rhombohedral V₃Mo₄ (R3̄), W-on-Mo substitution (next to 2 Mo and 6 V), 1 in every 16 substituted / r²SCAN / density of states within about 0.4 eV of the Fermi level: 0.722 states/eV per atom
Hf4Ti2Al3C3 (C2/c), Ge substituting for C (site 2 of 2), 1 in 6 / r²SCAN / density of states within about 0.4 eV of the Fermi level: 0.395 states/eV per atom
hexagonal Sc₃Zn₄Si₂ (P6̄2m) / SOGGA / computed band gap: 0.0 eV
orthorhombic Cu₂SiS₃ (Fdd2) / DFT-LDA / computed smallest direct gap: 0.824 eV [lab value: Cu2SiS3 (Cc): band gap = 2.56 eV (powder)]
trigonal Cs₂MgCrH₆ (P3̄m1) / DFT-LDA / volume: 16 Å³ per atom
Sr4HfO6 (R-3c), neutral Sr vacancy (8-fold site), 44-atom cell, from the pure elements / r²SCAN / defect formation energy: 8.8 eV
BaSr2Zn4 (Immm), (100) surface, 8.8 Å film / GGA-PBEsol / surface energy: 0.6 J/m²
tetragonal Pd₈Cu (I4/mmm) / PET-OMat-S (machine-learned potential) (remark: without LO-TO splitting) / top optical phonon: 194 cm⁻¹